DFT results

Q: What does PET-OMat-S (machine-learned potential) give for CrZrHfN3 in P3m1?
A: The volume is 10.8 Å³ per atom.

Task: estimate the LDA result for BaLi$_2$S$_2$ in P$\bar{3}$m1, no. 164.
Answer: volume 21.6 Å³ per atom

Q: What does revPBE+D3(BJ) give for Mg3ZnO4 in P4/mmm?
A: The volume is 9.5 Å³ per atom.

Q: What does PBEsol give for ZrTa$_7$C$_8$ in I4/mmm, no. 139 (remark: doubtful)?
A: The density of states within about 0.4 eV of the Fermi level is 0.293 states/eV per atom.

Q: What does PBEsol give for AgCu$_2$Sn in Amm2, no. 38 (biaxially strained by -0.75% in the (100) plane) (remark: doubtful)?
A: The mean in-plane stress, positive in tension is -1.030 GPa.

Q: What does r2SCAN+rVV10 give for ordered Hg$_{0.5}$Zn$_{0.5}$Se in P$\bar{3}$m1, no. 164?
A: The calculated band gap is 0.67 eV.

Task: estimate the GW (G0W0 from PBE) result for WMoS4 in P-6m2.
Answer: calculated band gap 1.30 eV
When WMoS4 (alloy, P63/mmc) is measured, the band gap is 1.4 eV (photoluminescence at ambient conditions).

Task: estimate the r²SCAN result for ordered In$_{0.5}$Al$_{0.5}$BP$_2$ in Amm2, no. 38.
Answer: lowest optical phonon at the zone centre (negative if imaginary) 64.89 cm⁻¹

Q: What does SevenNet-l3i5+D3(BJ) (machine-learned potential) give for InBNP in R3m, no. 160?
A: The shear modulus (Hill average) is 36.12 GPa, the Young's modulus (Hill average) is 100.3 GPa, the elastic constant C11 is 233.0 GPa, the elastic constant C12 is 143.6 GPa, the elastic constant C13 is 86.87 GPa and the elastic constant C33 is 251.6 GPa.

Task: estimate the r2SCAN+rVV10 result for Te in Pm$\bar{3}$m, no. 221.
Answer: density of states within about 0.2 eV of the Fermi level 0.555 states/eV per atom and mean Fermi velocity 15.83 10⁵ m/s

Q: What does AM05 give for Mg2LiGe in F-43m (remark: doubtful)?
A: The density of states within about 0.2 eV of the Fermi level is 0.395 states/eV per atom and the mean Fermi velocity is 7.785 10⁵ m/s.

Q: What does WC give for ordered AlAs$_{0.5}$Sb$_{0.5}$ in P3m1, no. 156 (biaxially strained by -1% in the (0001) plane)?
A: The volume is 25.5 Å³ per atom.

Task: estimate the PBE result for La2CdSi in Amm2.
Answer: volume 28.8 Å³ per atom

Task: estimate the PBE result for rutile HfO$_2$.
Answer: lowest optical phonon at the zone centre (negative if imaginary) 89.97 cm⁻¹

Task: estimate the PBE+D3(BJ) result for AgAlOSe in Pmm2 (at 2 GPa).
Answer: volume 20.6 Å³ per atom

Task: estimate the PBE result for a sheet of CdCaCl$_4$.
Answer: mean distance to the nearest neighbour 2.695 Å, height between the outermost atoms 2.887 Å, lattice constant a 4.015 Å, lattice constant b 6.915 Å and mean distance from the Ca site to its 6 nearest neighbours 2.757 Å

Task: estimate the PBEsol result for Pd$_5$InAs in P4/mmm, no. 123 (biaxially strained by +1.5% in the (001) plane).
Answer: strain normal to the (001) plane -1.546 %

Task: estimate the r²SCAN result for LaPt$_4$In in F$\bar{4}$3m, no. 216.
Answer: density of states within about 0.2 eV of the Fermi level 0.430 states/eV per atom

Q: What does PBE give for Pb$_3$HgMgTe$_5$ in R3m, no. 160 (pressure: 4 GPa)?
A: The lattice constant a is 4.387 Å, the lattice constant c is 53.76 Å, the density is 8.254 g/cm³, the mean distance to the nearest neighbour is 3.060 Å, the shortest distance from Pb to its first shell of neighbours is 3.157 Å and the longest distance from Pb to its first shell of neighbours is 3.212 Å.

Q: What does PBE give for Mg2GeTiO6 in Cc?
A: The hole mass (harmonic mean over directions) is 3.886 m_e.

Task: estimate the PET-OMat-S (machine-learned potential) result for cubic perovskite PbMoO$_3$.
Answer: longitudinal speed of sound in a polycrystal 4.978 km/s, transverse speed of sound in a polycrystal 2.224 km/s and elastic Debye temperature 312.5 K

Q: What does PBEsol give for chalcopyrite ZnSnAs$_2$?
A: The bulk modulus is 61 GPa.

Task: estimate the PBE result for LuCu$_4$Al$_8$ in I4/mmm, no. 139 (biaxially strained by -0.5% in the (001) plane).
Answer: density of states within about 0.4 eV of the Fermi level 0.272 states/eV per atom, energy relative to the unstrained cell 0.608 meV/atom and mean in-plane stress, positive in tension -1.110 GPa

Q: What does PBEsol give for ordered CdS$_{0.5}$Se$_{0.5}$ in P6$_3$mc, no. 186 (remark: without LO-TO splitting)?
A: The top optical phonon is 287 cm⁻¹.

Q: What does PET-OMat-S (machine-learned potential) give for Na3V6N11 in P4bm?
A: The volume is 14.3 Å³ per atom.

Task: estimate the PBEsol result for tetragonal PbTiO3 in P4mm.
Answer: mean electronic relative permittivity 6.213, long-wavelength refractive index (mean over directions) 2.493 and birefringence (extraordinary less ordinary index) -0.060
Experiment gives it an electronic permittivity of 6.25 and a refractive index of 2.668 (ceramic, at 633 nm).

Q: What does LDA give for CsI in Fm$\bar{3}$m, no. 225?
A: The calculated smallest direct gap is 3.550 eV.
In experiments on CsI (Pm-3m), the band gap is 6.1 eV (300 K, Tl-activated scintillator).

Q: What does PBEsol give for rhodochrosite (manganese carbonate) (remark: not the ground state)?
A: The density is 3.776 g/cm³, the mean distance to the nearest neighbour is 1.469 Å, the lattice constant a is 4.759 Å, the lattice constant c is 15.46 Å and the mean distance from the Mn site to its 6 nearest neighbours is 2.174 Å.
Experimentally, it has a density of 3.7 g/cm³ (rhodochrosite, at STP) and a = 4.771, c = 15.664 Å (calcite type).

Task: estimate the PBE result for W$_2$MoGeSi$_5$ in Cm, no. 8 (ε_[001] = -1.5%, uniaxial).
Answer: volume 13.8 Å³ per atom

Q: What does PBE give for Sn$_4$Ge$_3$C in Pm, no. 6?
A: The density is 5.553 g/cm³, the mean distance to the nearest neighbour is 2.372 Å, the lattice constant a is 7.244 Å, the lattice constant b is 4.147 Å, the lattice constant c is 7.433 Å and the β of the conventional cell is 109.3 °.

Task: estimate the PET-MAD-S 1.6 (machine-learned potential) result for a sheet of In$_6$TeS$_2$Se$_3$ (+2.4% in-plane biaxial strain).
Answer: energy relative to the unstrained cell 8.218 meV/atom and mean in-plane stress, positive in tension 1.482 N/m

Q: What does MACE-MPA-0 (machine-learned potential) give for BaZrSi$_2$ in Amm2, no. 38?
A: The bulk modulus is 48 GPa.